Calculated properties

PET-OMat-S (machine-learned potential) gives LiNaRbAs [#160] a shear modulus (Hill average) of 7.29 GPa, a Young's modulus (Hill average) of 18.64 GPa, an elastic constant C11 of 37.76 GPa, an elastic constant C12 of 9.15 GPa, an elastic constant C13 of 5.13 GPa and an elastic constant C33 of 19.69 GPa.

LDA gives SnZn<sub>4</sub>GeO<sub>8</sub> [#12] a volume of 10.7 Å³ per atom.

r²SCAN gives SnMgCl<sub>6</sub> [#148] a hole mass (harmonic mean over directions) of 1.095 m_e, a shear modulus (Hill average) of 20.71 GPa, a Young's modulus (Hill average) of 50.20 GPa, an elastic constant C11 of 49.44 GPa and an elastic constant C12 of 9.48 GPa.

PBEsol predicts that Cu<sub>5</sub>YSb [#123] (lattice fixed to that of YPd<sub>5</sub>Sb) has a theoretical band gap of 0.00 eV.

BEEF-vdW gives VNbCN [P4/nmm] a formation energy of -0.69 eV per atom.

HSE12 predicts that epsilon-titanium monoxide (biaxial ε<sub>∥</sub> = +1.5%, (0001) plane) has a theoretical band gap of 0.00 eV.

r²SCAN predicts that AlTaN [#129] has a density of 9.367 g/cm³, a mean distance to the nearest neighbour of 2.308 Å, a lattice constant a of 2.926 Å, a lattice constant c of 9.191 Å and a mean distance from the Al site to its first shell of neighbours of 2.650 Å.

r²SCAN predicts that Y<sub>2</sub>GeO<sub>5</sub> (yttrium oxyorthogermanate) [#36] (biaxial ε<sub>∥</sub> = -1%, (001) plane) has a volume of 13.2 Å³ per atom. Experiment gives unstrained Y2GeO5 (C2/c) a volume of 14.09 Å³/atom (300 K, diffraction).

HSEsol gives Y<sub>3</sub>B<sub>2</sub> [#166] a density of states within about 0.2 eV of the Fermi level of 0.769 states/eV per atom.

PET-OMat-S (machine-learned potential) gives Ni<sub>2</sub>Ir<sub>3</sub>Co<sub>3</sub>Si<sub>4</sub> [#121] a transverse speed of sound in a polycrystal of 2.375 km/s and an elastic Debye temperature of 334.5 K.

HSEsol predicts that Al<sub>2</sub>MoTi<sub>2</sub> [#12] has a volume of 15.5 Å³ per atom.

PBEsol+D3 predicts that RbPbSbCl6 [P312] (remark: doubtful: it relaxed to a cell whose proportions differ from the given one's by over 8%; without LO-TO splitting) has a highest zone-center phonon frequency of 247 cm⁻¹.

PET-OMat-S (machine-learned potential) gives PtSnGe [#216] (remark: without LO-TO splitting) a highest zone-center phonon frequency of 145 cm⁻¹.

MS0 predicts that Sn<sub>2</sub>CaTe<sub>3</sub> [#164] has a hole mass (harmonic mean over directions) of 0.121 m_e.

HSE06+BSE gives BiNa<sub>2</sub>KBr<sub>6</sub> [#146] a binding energy of the lowest direct exciton of 1.252 eV, an energy of the lowest bright exciton of 3.352 eV and a refractive index at 589 nm with excitons of 2.135.

r²SCAN predicts that BaRhAl4Si2 [P4/mmm] has a volume of 19.1 Å³ per atom.

PBEsol predicts that Ir<sub>8</sub>MnTi [#83] has a bulk modulus of 322 GPa.

PBE0 gives In3AlSb3As [Cm] a theoretical smallest direct gap of 1.260 eV.

PBEsol gives LaSc [#164] a density of states within about 0.2 eV of the Fermi level of 1.664 states/eV per atom, a mean Fermi velocity of 2.075 10⁵ m/s, a Drude plasma energy (mean over directions) of 3.519 eV, a Drude plasma energy (in the basal plane) of 3.594 eV, a Drude plasma energy (along c) of 3.366 eV and a resistivity times mean free path, ρλ (mean over directions) of 12.55 10⁻¹⁶ Ω m².

r²SCAN predicts that PbNaSeCl [#160] has a volume of 27.3 Å³ per atom.

HISS gives Ta3Ir4Cu [Pmmm] an elastic Debye temperature of 312.1 K.

AM05 gives La<sub>3</sub>CdO [#221] (+2% strain applied along the [110] axis) a lowest optical phonon at the zone centre (negative if imaginary) of 68.04 cm⁻¹.

r²SCAN predicts that Zr6Zn2AlIn3 [I4mm] has a density of 7.161 g/cm³, a mean distance to the nearest neighbour of 2.975 Å, a lattice constant a of 4.386 Å, a lattice constant c of 25.30 Å and a mean distance from the Zr site to its 12 nearest neighbours of 3.064 Å.

SCAN+rVV10 gives K2PdClBr3 [Amm2] a formation energy of -1.52 eV per atom.

r2SCAN-L predicts that CrV<sub>7</sub> [#139] (biaxial ε<sub>∥</sub> = -1.5%, (001) plane) has a density of states within about 0.2 eV of the Fermi level of 1.624 states/eV per atom, an energy relative to the unstrained cell of 5.531 meV/atom and a mean in-plane stress, positive in tension of -4.532 GPa.

HSE06 predicts that Na3SH [Pm-3m] has a formation energy of -0.72 eV per atom.

r²SCAN predicts that intermetallic Ta2CrFe [P4/mmm, No. 123] has a density of states within about 0.2 eV of the Fermi level of 0.619 states/eV per atom, a mean Fermi velocity of 3.906 10⁵ m/s, a spin polarisation near the Fermi level of 1.52 % and a largest spin moment on one atom of 1.445 μB.

BEEF-vdW gives TiHf<sub>2</sub>N<sub>2</sub> [#166] a formation energy of -1.36 eV per atom.

r²SCAN predicts that CuPSe [Pnma] has a volume of 19.3 Å³ per atom.

HSE06 predicts that Al<sub>2</sub>CuZr [#123] has an elastic constant C13 of 71.61 GPa, an elastic constant C33 of 193.2 GPa, an elastic constant C44 of 93.96 GPa, a Poisson's ratio (Hill average) of 0.225, a longitudinal speed of sound in a polycrystal of 6.383 km/s and a transverse speed of sound in a polycrystal of 3.801 km/s.

PBEsol gives Zn<sub>2</sub>LiNaI<sub>6</sub> [#8] a formation energy of -0.99 eV per atom.

PET-OMat-S (machine-learned potential) predicts that CrRu2Ga [Fm-3m] (remark: without LO-TO splitting) has a highest zone-center phonon frequency of 224 cm⁻¹.